Computed values

1. Ag2PbO2 (silver plumbite) (C2/c): r2SCAN meta-GGA volume 17.7 Å³ per atom [experiment: volume = 17.30 Å³/atom (diffraction)]
2. hcp iron(I) hydride: r2SCAN meta-GGA volume 6.8 Å³ per atom
3. NaTl2YCl6 (R-3): HSE06 hybrid DFT calculated band gap 5.16 eV
4. PbMg(CO3)2 (R32): r²SCANh calculated band gap 5.29 eV
5. Ta2CoB2 (Immm): r2SCAN meta-GGA formation energy -0.69 eV per atom
6. Ti6O (P-31c): DFT (PBE) net magnetic moment 0.00 μB per atom
7. CrMn2Fe2B5 (Cmcm): DFT (PBE) formation energy -0.44 eV per atom
8. Si2O3ClF (R3m): r²SCAN+rVV10 net magnetic moment 0.00 μB per atom
9. Li2OsIr3 (P6_3/mmc): r2SCAN meta-GGA density 15.67 g/cm³, cohesive energy 5.50 eV/atom, states at Fermi level 0.92 per eV per atom
10. Ga(SO4)F (Cm): r²SCAN+rVV10 shear modulus 23.1 GPa, Young's modulus 60.6 GPa
11. C15 TaV2: r2SCAN meta-GGA density 10.50 g/cm³, energy above competing phases 15 meV/atom, cohesive energy 5.89 eV/atom, states at Fermi level 1.72 per eV per atom
12. Sr4TeS3 (R-3m): r²SCAN+rVV10 density 4.04 g/cm³, energy above competing phases 31 meV/atom, cohesive energy 4.78 eV/atom
13. UZrTe8 (P4/mcc): r2SCAN meta-GGA volume 34.5 Å³ per atom
14. CsRuO3 (P-6m2): r²SCAN+rVV10 largest atomic moment 0.53 μB, magnetisation 0.14 T
15. Cs3Sr2MgBi3 (Cmme): r²SCAN+rVV10 net magnetic moment 0.00 μB per atom
16. LaFeRhO6 (P21/m): r²SCAN+U calculated band gap 0.32 eV
17. Tl2Cd3(CN2)4 (P-3m1): HSE06 hybrid DFT calculated least direct gap 2.20 eV
18. TlSbS2 (thallium antimony disulfide) (P2_1/c): r2SCAN meta-GGA net magnetic moment 0.00 μB per atom
19. BeGaReO6 (P21): r²SCAN+rVV10 density 5.18 g/cm³, energy above competing phases 45 meV/atom, cohesive energy 5.61 eV/atom
20. RhIrSi2 (P21/m), no spin: r2SCAN meta-GGA density 10.52 g/cm³, cohesive energy 6.27 eV/atom, states at Fermi level 0.345 per eV per atom
21. Cu2CdO4 (P2/c): HSE06 hybrid DFT calculated least direct gap 2.09 eV
22. FeSbO3 (Pcca): r²SCAN+rVV10 density 5.53 g/cm³, energy above competing phases 48 meV/atom, cohesive energy 4.80 eV/atom
23. LiAlSiO4 (C222_1): HSE06 hybrid DFT calculated band gap 6.95 eV
24. Li2Au2I5Br3 (P1), NM calculation: r²SCAN+rVV10 density 5.79 g/cm³, cohesive energy 2.47 eV/atom
25. KMoO3 (Pm-3m): r²SCAN+U volume 12.1 Å³ per atom
26. LaCN5 (I-4m2): a learned potential, which relaxed it where DFT didn't volume, as a learned potential alone relaxes it 14.32 Å³ per atom, formation energy, as a learned potential alone relaxes it -0.328 eV per atom, energy above rivals, as a learned potential alone relaxes it 231 meV per atom
27. BaAg2GeS4 (I-42m): r2SCAN meta-GGA density 4.85 g/cm³, energy above competing phases -33 meV/atom, cohesive energy 3.85 eV/atom [experiment: density = 4.93 g/cm³ (tetragonal, calculated from X-ray cell)]
28. SrFeH8 (I4mm): r2SCAN meta-GGA volume 8.2 Å³ per atom
29. Rb2CuO2 (I4/mmm): r2SCAN meta-GGA (remark: the magnetic order is undecided) largest atomic moment 0.41 μB, magnetisation 0.00 T
30. CrOF2 (Cc): r²SCAN+rVV10 (remark: the magnetic order is undecided) largest atomic moment 1.73 μB, magnetisation 0.00 T, lead of parallel spins over the best other order -1 meV per magnetic atom
31. BaBiO2Br (C2/m): HSE06 hybrid DFT calculated least direct gap 4.74 eV
32. kieserite-type CoSeO4·H2O: a test of r²SCAN+U's magnetic order (no splitting calculated) mean altermagnetic splitting in HSE06 0.000 eV